We ran DFT (r2SCAN) on the Mg₃Co (0001) surface (P6₃cm) and found that its surface energy σ is 0.9 J m-2. When ordered ZnTe₀.₂₅Se₀.₆₂₅S₀.₁₂₅ (P3m1) is calculated with DFT (r2SCAN), the compression modulus is 61 GPa. When MoBeB (P6₃/mmc) is calculated with DFT (LDA), the compression modulus is 279 GPa. We ran DFT (r2SCAN) on antiperovskite Fe₃RhN and found that its ρ is 8.36 g/cm³, its E_hull (compound itself excluded from the hull) is 42 meV per atom, its cohesive energy per atom is 4.98 eV atom⁻¹ and its DOS at the Fermi level is 0.61 per eV per atom. We ran hybrid DFT (HSE06) on silver thiophosphate (Pmn2₁) and found that its calculated band gap E_g is 2.2 eV. Experimentally, it has a band gap of 2.43 eV (powder, diffuse reflectance). When ordered Sn₀.₇₅Ge₀.₂₅HPO₃ (P1) is calculated with hybrid DFT (HSE06), the calculated band gap E_g is 4.4 eV. We ran DFT (r2SCAN) on La₃AsN (Cmcm) and found that its shear modulus of elasticity is 36 GPa and its E-modulus is 91 GPa. We ran DFT (r2SCAN) on Na₆LiAl₃Ge₂O₁₂ (P2/m) and found that its STH level depth is 2.28 eV and its self-trapping energy for holes is 0.93 eV.